{"compound": "BeMn2O4", "space_group": "Pnma", "method": "r2SCAN+U", "V/N [Å^3/atom]": 10.0}
{"compound": "Pr5Ru3Al2", "space_group": "I213", "method": "r2SCAN", "V/N [Å^3/atom]": 24.4}
{"compound": "Tl4Ni3Cl10", "space_group": "I4/mmm", "method": "r2SCAN+U+rVV10", "V/N [Å^3/atom]": 23.6}
{"compound": "chromium monotelluride (CrTe)", "space_group": "P-3m1", "method": "r2SCAN+rVV10", "V/N [Å^3/atom]": 29.1, "experimental value": "CrTe (P63/mmc): volume 21.31 Å³/atom (diffraction)"}
{"compound": "rhombohedral perovskite BiAlO3", "method": "rev-vdW-DF2", "V/N [Å^3/atom]": 11.2}
{"compound": "ZrNiSi", "space_group": "Pnma", "method": "r2SCAN", "V/N [Å^3/atom]": 14.8}
{"compound": "Hf3Rh3BiSb2", "space_group": "P3m1", "method": "r2SCAN+D4", "V/N [Å^3/atom]": 20.7}
{"compound": "CsCr3As3", "space_group": "P21/m", "method": "r2SCAN+rVV10", "V/N [Å^3/atom]": 24.5}
{"compound": "cupric oxide (CuO)", "space_group": "I4/mmm", "method": "r2SCAN", "V/N [Å^3/atom]": 10.4, "experimental value": "CuO (C2/c): volume 10.11 Å³/atom (diffraction)"}
{"compound": "K3Ag(CN)3", "space_group": "P-1", "method": "PBEsol", "V/N [Å^3/atom]": 26.8}
{"compound": "SrSiAs2", "space_group": "I-42d", "method": "r2SCANh", "V/N [Å^3/atom]": 25.4}
{"compound": "Ca2Mn(AsO4)2·2H2O", "space_group": "P21/c", "method": "r2SCAN+U+rVV10", "V/N [Å^3/atom]": 10.7}